GeSc2Se in R-3m; DFT (r2SCAN); mass density 4.797 g/cc; average nearest-neighbour interatomic distance 2.730 Å; a-axis length 3.874 Å; c-axis length 19.30 Å; mean Se-site bond distance (CN = 6) 2.808 Å
Ta2VGe6 in C222; r²SCAN+rVV10; DOS near EF (about ±0.2 eV) 0.425 states/eV per atom
L10 IrMn in P4/mmm, +1.8% shear strain between [110] and [001]; mBEEF; DOS near EF (about ±0.4 eV) 1.066 states/eV per atom; largest atomic spin magnetic moment 3.190 μ_B; strain energy Es 2.153 meV atom⁻¹; shear stress σs 2.801 GPa
skippenite (Bi2Se2Te) in R-3m, +2.4% shear strain between [1-100] and [11-20]; r²SCAN+D3(BJ); average nearest-neighbour interatomic distance 2.929 Å; shortest Bi nearest-neighbour distance 2.855 Å; longest Bi–neighbour distance in the first coordination sphere 3.237 Å
AlBrHgS in P3m1; r²SCAN+D3(BJ); V/N 27.0 Å3/atom
GaAl3AsSb3 in P3m1, -1.2% uniaxial strain along [0001]; DFT (r2SCAN); a-axis length 4.282 Å; c-axis length 13.91 Å; mass density 4.442 g/cc; average nearest-neighbour interatomic distance 2.586 Å; shortest Al nearest-neighbour distance 2.461 Å; longest Al–neighbour distance in the first coordination sphere 2.658 Å
Sc2RuIn in P4/mmm, at 4.5 GPa; MS2; V/N 18.4 Å3/atom [observed: Sc2RuIn (P4/mmm) at ambient pressure: volume 19.23 Å³/atom (293 K, diffraction)]
Sr2MnO4 in I4/mmm, +2.4% biaxial strain in the (100) plane, other dimensions held; DFT (PBEsol) (remark: not the ground state; without LO-TO splitting); highest-frequency Γ mode without LO–TO splitting 502 cm⁻¹